Simulation summary

Q: What does r2SCAN give for trigonal strontium gallium arsenide SrGaAs (space group P3m1)?
A: The volume per atom is 26.0 A^3/atom.

Q: What does r2SCAN give for trigonal indium manganese gallium fluoride InMnGaF6 (space group P312)?
A: The volume per atom is 16.5 A^3/atom.

Experiment gives BiVO4 (Pbcn) a volume of 13.46 Å³/atom (diffraction).
Task: estimate the r2SCAN result for monoclinic bismuth vanadium oxide BiVO4 (space group C2).
Answer: volume per atom 15.3 A^3/atom

Q: What does MACE-MPA-0 (machine-learned potential) give for tetragonal La5YAu4Cd2 intermetallic (space group I4mm)?
A: The volume per atom is 27.6 A^3/atom.

Q: What does HSE06 give for cubic zirconium palladium nickel germanide ZrPdNiGe (space group F-43m)?
A: The volume per atom is 15.2 A^3/atom.

Q: What does vdW-DF-cx give for tetragonal lanthanum copper phosphide LaCuP (space group I41md)?
A: The volume per atom is 19.7 A^3/atom.

Q: What does HSE12 give for Ag3PdNi (space group P2/m) (at 4 GPa) (remark: doubtful: the cell isn't fully relaxed)?
A: The volume per atom is 15.6 A^3/atom.

Q: What does r2SCAN give for tetragonal Au4Zn3 intermetallic (space group I4/mmm)?
A: The volume per atom is 16.3 A^3/atom.